Simulation summary

Crystal  Symmetry  Case  Functional  Remark  Calculated band gap [eV]  experiment
Mo5Ge3  I4/mcm  ε_[110] = -0.75%, uniaxial  HSE06  -  0.00  unstrained Mo5Ge3 (I4/mcm): band gap 0 eV (metallic, no gap)
K2PdS2  Pbam  -  RS-DDH  -  2.48  -
Co6Hf3B3Si2Ge  Fmm2  under biaxial strain of -2.25% in the (001) plane  r²SCAN+rVV10+SOC  -  0.00  -
BaAg2SiSe2Te2  Fmm2  -  HSE06  -  1.29  -
Sn3Mg5  P4/mmm  -  HSEsol  -  0.00  -
InNi3  P6_3/mmc  under biaxial strain of +4.5% in the (0001) plane  AM05  -  0.00  unstrained InNi3 (P63/mmc): band gap 0 eV (a metal, no gap)
Bi2MgTe4  R-3m  -  r²SCAN+D3(BJ)  -  1.02  -
HfNbS3Te  P3m1  -  r²SCAN+rVV10  -  0.00  -
Tl4SSe  C2/m  -2.4% biaxial strain in the (010) plane, other dimensions held  HSE06  -  0.00  -
ZnCuS2O8  C2/m  under biaxial strain of +2.25% in the (001) plane  HSE06  -  3.07  -
PbCaSn2O6  P4/mmm  -  PBEsol  -  1.56  -
Pt2Hf2S6TeSe  P1  -  r²SCAN+D3(BJ)  -  0.47  -
TaLi7O6  R3  (10-10)-plane biaxial strain: +1%, cell clamped out of plane  DD-r²SCANH  -  7.55  -
Cl  Pbca  P = 4 GPa  HSE12s  -  3.73  -
Ag2O  R-3m  +2.4% biaxial strain in the (0001) plane  r²SCAN+rVV10  -  0.00  unstrained Ag2O (Pn-3m): band gap 1.2 eV (approximate value)
MoWS3Te  -  two-dimensional crystal, +0.8% in-plane biaxial strain  r²SCAN  -  1.28  -
Al5Ni3IrRu  P4mm  -  SCAN  -  0.00  -
Au2TeBr6  R-3  -  vdW-DF-cx  -  1.20  -
C8H10INO  P-1  -  evGW@r²SCAN  -  5.64  -
AgCaSb  Pnma  -  HSE06  -  0.48  -
Tl4Ca2SrO9  R32  -  GW (G₀W₀@PBE)  -  0.91  -
Ga3In3P2Sb3As  P1  -  HLE16  doubtful: the gap is so narrow that the bands may be crossed or inverted  0.06  -
vacancy-ordered double perovskite Cs2TeBr6  Fm-3m  -  HSE06  -  2.82  optical gap 2.68 eV (powder, UV-visible absorption)
NiCoAl3  P3m1  -  LDA  -  0.00  -
Ga3AlSe2S2  P3m1  -  HSEsol  -  2.07  -
Ag2Cd2Pt  Cm  -  HSE06  -  0.00  -
Zn2SnCaO4  Imm2  -  HSE06+D3(BJ)  -  2.04  -
SnCuSb2  I-42d  under biaxial strain of -1.5% in the (001) plane  LDA  -  0.00  -
MgCdS2  P4/mmm  on the lattice of MgCdSe2  PBEsol  doubtful: the gap is so narrow that the bands may be crossed or inverted  0.11  -
SiGe3  P3m1  -  LDA  -  0.00  -
Ge6Si5C5  Cm  P = 4 GPa  OFR2  -  0.00  -
ZrSiO4  Cmmm  -  r²SCAN  -  1.96  ZrSiO4 (body-centred tetragonal, I41/amd): band gap 6.5 eV (approximate experimental value)